Computed values

1. Pb₈Se₅Te₃ (R3̄m, No. 166), lithium on the lead site (site 2 of 4), 12.5% Li-doped: hybrid DFT (HSE06) computed widest band gap in the vicinity of the Fermi level 0.644 eV, computed gap between the highest occupied and lowest unoccupied levels 0.000 eV
2. barium calcium telluride Ba₃CaTe₄ (P2/c, No. 13), selenium on the tellurium site (next to 4 Ba and 2 Ca), 6.25% Se-doped: HSE12s+SOC computed widest band gap in the vicinity of the Fermi level 1.965 eV, computed gap between the highest occupied and lowest unoccupied levels 1.965 eV
3. Ga₂AlB₃As₆ (P1, No. 1), tellurium on the arsenic site (site 5 of 6), 1 of 24 replaced: DFT (r2SCAN) computed widest band gap in the vicinity of the Fermi level 0.625 eV, computed gap between the highest occupied and lowest unoccupied levels 0.000 eV
4. HBiSe₂O₆, neutral selenium monovacancy (site 1 of 2) in a sheet, 30 atoms/cell: r2SCAN+D3(BJ) (remark: doubtful) computed widest band gap in the vicinity of the Fermi level 2.377 eV
5. cesium tin antimonide Cs₂SnSb₂ (C2/c, No. 15), neutral antimony monovacancy, 30 atoms/cell: DFT-PBEsol (remark: doubtful) computed widest band gap in the vicinity of the Fermi level 0.405 eV
6. potassium copper nickel fluoride K₂CuNiF₆ (I4/mmm, No. 139), strontium on the potassium site, 1 of 6 replaced: DFT-PBEsol computed widest band gap in the vicinity of the Fermi level 1.187 eV, computed gap between the highest occupied and lowest unoccupied levels 0.000 eV
7. CaZnSi2N4 (I-4): hybrid DFT (HSE06) computed widest band gap in the vicinity of the Fermi level 4.153 eV, computed gap between the highest occupied and lowest unoccupied levels 4.153 eV
8. Ag₃TaSe₂Te₂ (Cmm2, No. 35), neutral silver monovacancy (site 1 of 2), 32 atoms/cell: DFT-PBEsol computed widest band gap in the vicinity of the Fermi level 1.241 eV, computed gap between the highest occupied and lowest unoccupied levels 0.000 eV
9. MgCdZnS3 (Cm), neutral Mg-on-Cd antisite, 36-atom cell: DD-RSH-CAM computed widest band gap in the vicinity of the Fermi level 3.921 eV, computed gap between the highest occupied and lowest unoccupied levels 3.921 eV
10. Ga₃Al₄BN₈ (Cm, No. 8), indium on the gallium site (site 2 of 2), 1 of 12 replaced: HSE12 (remark: doubtful: the cell isn't fully relaxed) computed widest band gap in the vicinity of the Fermi level 4.612 eV, computed gap between the highest occupied and lowest unoccupied levels 4.612 eV
11. Na2In2GeSe6 (Cc), neutral Se vacancy (site 2 of 6), 44-atom cell: BEEF-vdW computed widest band gap in the vicinity of the Fermi level 1.732 eV, computed gap between the highest occupied and lowest unoccupied levels 1.732 eV [measured: undoped Na2In2GeSe6 (Cc): band gap = 2.47 eV (powder, UV-vis-NIR diffuse reflectance)]
12. Zn₂GeO₄ (I4₁/amd, No. 141), tin on the germanium site, 1 of 4 replaced: DD-PBE0 (remark: doubtful) computed widest band gap in the vicinity of the Fermi level 3.398 eV [measured: undoped Zn2GeO4 (R-3): band gap = 4.68 eV]
13. BeHgGeSe₄ (I4̄, No. 82), neutral germanium monovacancy, 35 atoms/cell: hybrid DFT (HSE06) computed widest band gap in the vicinity of the Fermi level 1.174 eV, computed gap between the highest occupied and lowest unoccupied levels 1.174 eV
14. indium aluminum antimonide In₅AlSb₆ (P4̄m2, No. 115): B3PW91 computed widest band gap in the vicinity of the Fermi level 0.666 eV, computed gap between the highest occupied and lowest unoccupied levels 0.666 eV
15. InAl4P5 (I-4m2), neutral P vacancy (site 2 of 3), 50-atom cell: hybrid DFT (HSE06) computed widest band gap in the vicinity of the Fermi level 1.066 eV, computed gap between the highest occupied and lowest unoccupied levels 0.731 eV, M_tot per cell 1 μB, largest single-site spin moment (m_max) 0.041 μB
16. lanthanum hafnium zirconium oxide La₂HfZrO₇ (Imma, No. 74): DD-RSH-CAM computed widest band gap in the vicinity of the Fermi level 7.046 eV, computed gap between the highest occupied and lowest unoccupied levels 7.046 eV
17. calcium yttrium tin oxide CaY₂SnO₆ (R3, No. 146), zinc on the calcium site, 1 of 4 replaced: DFT (r2SCAN) computed widest band gap in the vicinity of the Fermi level 4.038 eV, computed gap between the highest occupied and lowest unoccupied levels 4.038 eV
18. magnesium aluminum oxide MgAl₄O₇ (C2/c, No. 15), neutral oxygen monovacancy (site 3 of 4), 48 atoms/cell: hybrid DFT (HSE06) computed widest band gap in the vicinity of the Fermi level 4.141 eV, computed gap between the highest occupied and lowest unoccupied levels 4.141 eV
19. magnesium lead tin telluride MgPb₃Sn₂Te₆ (P1̄, No. 2), bismuth on the tellurium site (next to 3 Pb and 3 Sn), 1 of 18 replaced: DFT (LDA) computed widest band gap in the vicinity of the Fermi level 0.377 eV, computed gap between the highest occupied and lowest unoccupied levels 0.000 eV
20. strontium vanadium oxide SrV₂O₅ (P2₁/m, No. 11), neutral vanadium monovacancy, 32 atoms/cell: r2SCAN+D3(BJ)-ATM computed widest band gap in the vicinity of the Fermi level 1.102 eV
21. Ga₁₀Al₆PSe₁₃S₂ (Pm, No. 6), closely spaced impurity pair: r2SCAN+D3(BJ) computed widest band gap in the vicinity of the Fermi level 0.263 eV, computed gap between the highest occupied and lowest unoccupied levels 0.000 eV
22. GaAlS3 (Pnma), neutral Al vacancy, 40-atom cell: DFT-PBEsol (remark: doubtful: the moment doesn't fit the electron count, so bands are partly filled on this k-mesh) computed widest band gap in the vicinity of the Fermi level 2.326 eV, computed gap between the highest occupied and lowest unoccupied levels 0.000 eV
23. Pb₄Sn₂Se₅Te (P3m1, No. 156), neutral lead monovacancy (site 2 of 4), 36 atoms/cell: hybrid DFT (HSE06) computed widest band gap in the vicinity of the Fermi level 0.532 eV
24. hexagonal ZnTe (P6₃mc, No. 186), germanium on the tellurium site, 1 of 18 replaced: DFT (LDA) computed widest band gap in the vicinity of the Fermi level 1.110 eV, computed gap between the highest occupied and lowest unoccupied levels 0.000 eV [measured: ZnTe (P63mc): band gap = 2.3 eV (nanostructure, micro-photoluminescence of single nanowires at room temperature)]
25. bismuth indium sulfide BiInS₃ (Pnma, No. 62), cadmium on the bismuth site, 1 of 8 replaced: WC computed widest band gap in the vicinity of the Fermi level 1.577 eV, computed gap between the highest occupied and lowest unoccupied levels 0.000 eV [measured: BiInS3 (Pnma): band gap = 1.3 eV (film, 500 nm, optical absorption)]
26. La₂Ti₂SiO₉ (C2/m, No. 12), hafnium on the lanthanum site (19-fold site), 1 of 4 replaced: mBEEF computed widest band gap in the vicinity of the Fermi level 3.185 eV, computed gap between the highest occupied and lowest unoccupied levels 0.000 eV
27. rubidium tin bromide RbSn₂Br₅ (Fmmm, No. 69), potassium on the rubidium site, 1 of 4 replaced: hybrid DFT (HSE06) computed widest band gap in the vicinity of the Fermi level 3.167 eV, computed gap between the highest occupied and lowest unoccupied levels 3.167 eV [measured: undoped RbSn2Br5 (I4/mcm): band gap = 3.08 eV (powder, diffuse reflectance)]
28. Ga₂SSe₂ (I4₁md, No. 109), germanium on the gallium site, 1 of 12 replaced: DFT (r2SCAN) (remark: doubtful) computed widest band gap in the vicinity of the Fermi level 0.922 eV
29. lithium niobium oxide LiNbO₂ (P6₃/mmc, No. 194), nickel on the lithium site, 1 of 8 replaced: DD-RSH-CAM computed widest band gap in the vicinity of the Fermi level 2.027 eV, computed gap between the highest occupied and lowest unoccupied levels 0.000 eV, M_tot per cell 1 μB, largest single-site spin moment (m_max) 1.785 μB
30. Cd₄ZnS₄Te (Cm, No. 8): HISS (remark: doubtful) computed widest band gap in the vicinity of the Fermi level 0.860 eV
31. TiGeO₄ (Cm, No. 8), neutral oxygen monovacancy (site 5 of 8), 36 atoms/cell: DD-r2SCANH computed widest band gap in the vicinity of the Fermi level 3.564 eV, computed gap between the highest occupied and lowest unoccupied levels 3.564 eV
32. cubic La₂O₃ (Ia3̄, No. 206), sodium on the lanthanum site (site 1 of 2), 1 of 16 replaced: hybrid DFT (HSE06) computed widest band gap in the vicinity of the Fermi level 4.333 eV, computed gap between the highest occupied and lowest unoccupied levels 0.000 eV, M_tot per cell 2 μB, largest single-site spin moment (m_max) 0.207 μB [measured: La2O3 (C-form, Ia-3): optical gap = 5.6 eV (film, onset of strong absorption, UV absorption edge)]